First-principles data

crystal	space group	case	theory	remark	result	measured
MgAgZn2	Fm-3m	at 4 GPa	PBE+D3(BJ)	-	computed energy gap 0.0 eV	-
Ni4TiGeO8	F-43m	+1.5% biaxial strain in the (111) plane	PBEsol	-	lattice parameter along the a axis 8.275 Å; calculated density 5.668 g/cm^3; mean distance to the closest neighbouring atom 1.884 Å; shortest Ge–X distance (X in the first shell) 1.806 Å; longest Ge–X distance (X = first-shell neighbor) 1.814 Å; out-of-plane strain ε_⊥ for the (111) orientation -1.558 %	-
WMo3Te8	Pmm2	+1% uniaxial strain along [100]	rev-vdW-DF2	-	hole eff. mass (directional harmonic avg.) 1.461 m_e; strain energy 0.857 meV per atom; axial stress under uniaxial loading (tensile positive) 1.129 GPa	-
ordered W0.5Mo0.5S2	-	two-dimensional (2D) nanosheet	r2SCAN	-	electron affinity χ 5.9 eV	-
MnSe	R-3m	at 6 GPa	PET-OMat-S (machine-learned potential)	-	highest Γ-point phonon frequency of the simulation cell 200.3 cm⁻¹	-
Ru2CoSn	Fm-3m	-	PBEsol	without LO-TO splitting	top zone-centre optical mode 228 cm⁻¹	-
InGaAl4N6	Cm	+0.8% biaxial strain in the (100) plane	PET-OMAD-S+D3(BJ) (machine-learned potential)	-	strain energy 1.475 meV per atom; mean in-plane stress σ_∥ (positive = tensile) 2.604 GPa	-
KSrCO3F	P-6m2	-	PBE+D3(BJ)-ATM	-	minimum optical phonon frequency ω_min at the Γ point (imaginary modes negative) 69.83 cm⁻¹; one-third of the trace of the high-frequency dielectric tensor 2.330; zero-frequency electronic refractive index (directional average) 1.526; n_e − n_o -0.119	size of the birefringence = 0.1117 (at 532 nm, refractive indices measured at five wavelengths)